DFT results

[DFT-HSE06] Sc2Sn2O7 [P2_1/c]: theoretical Eg = 4.16 eV
[DFT-r2SCAN] Sc2Ni3 [Cmce]: theoretical Eg = 0.00 eV
[DD-r2SCANH with spin-orbit coupling] Mg2GaAsN4 [Pmn21]: theoretical Eg = 4.28 eV
[DFT-HSE06] Sr3MoO6 [R-3]: theoretical Eg = 3.92 eV
[DFT-r2SCAN] Y3GaO [Pnma]: theoretical Eg = 0.00 eV
[G0W0 with spin-orbit coupling] Ba3TiO5 [I4/mcm]: theoretical Eg = 4.76 eV
[DFT-r2SCAN] Dy6Ni2Sn [Immm] (remark: 4f levels left out): theoretical Eg = 0.00 eV
[DFT-HSE06] Dy4MgS7 [Cm] (remark: 4f levels left out): theoretical Eg = 1.72 eV
[DFT-r2SCAN] Ho2GaSe [Cmcm] (remark: 4f levels left out): theoretical Eg = 0.00 eV
[r2SCANh] MgCdGe2P4 [I-4]: theoretical Eg = 2.24 eV
[DFT-HSE06] CaPbTe2 [P4/mmm]: theoretical Eg = 1.39 eV
[DFT-HSE06] LuGaO3 [P6_3cm]: theoretical Eg = 4.60 eV
[DFT-HSE06] Cu2CdGeS4 [I-42m]: theoretical Eg = 1.60 eV; vs experimental value: Cu2CdGeS4 (orthorhombic, Pmn21): band gap 2.05 eV
[DFT-r2SCAN] TmMg3Au2 [Pmc2_1] (remark: 4f levels left out): theoretical Eg = 0.00 eV
[DFT-HSE06] C2Cl4F2 [Pnma]: theoretical Eg = 6.54 eV
[r2SCANh] natrotantite (Na2Ta4O11): theoretical Eg = 4.86 eV; vs experimental value: band gap 4.1 eV (powder, UV-vis diffuse reflectance)
[DFT-HSE06] SiSe [P21/c]: theoretical Eg = 1.03 eV
[r2SCAN+rVV10] Y6C3Te2 [C2/m]: theoretical Eg = 0.00 eV
[r2SCAN+rVV10] BaPbCl2F2 [P4mm]: theoretical Eg = 4.43 eV
[r2SCAN0] α-quartz BeF2 [P3121]: theoretical Eg = 12.20 eV
[DFT-HSE06] HgCd2Se3 [Cc]: theoretical Eg = 0.93 eV
[DFT-HSE06] MgSb2Te4 [R-3m]: theoretical Eg = 0.99 eV
[DFT-HSE06] K2Ni3Se4 [Fddd]: theoretical Eg = 1.64 eV
[evGW0] Na2NiO2 [Cmc2_1]: theoretical Eg = 3.78 eV